chalcopyrite CGSe, at a pressure of 4 GPa; GGA-PBE; volume: 22.1 Å³/atom [measured: CuGaSe2 (I-42d) at ambient pressure: volume 21.76 Å³/atom (293 K, diffraction)]
Zn4S3Te [P3m1]; PBEsol+D3; formation energy: -0.71 eV/atom
ordered NaTa0.5Nb0.5O3 [R3, rhombohedral], +0.5% axial strain in the [0001] direction; GGA-PBE; lattice constant a: 5.538 Å; lattice constant c: 13.89 Å; density: 5.614 g/cm³; mean distance to the nearest neighbour: 2.025 Å; shortest distance from O to its first shell of neighbours: 1.915 Å; longest distance from O to its first shell of neighbours: 2.098 Å
Ge2 Ir1 Pd7 Si6 [Pm, monoclinic]; GGA-PBEsol (remark: doubtful: it includes the strain energy of another functional's geometry); formation energy: -0.60 eV/atom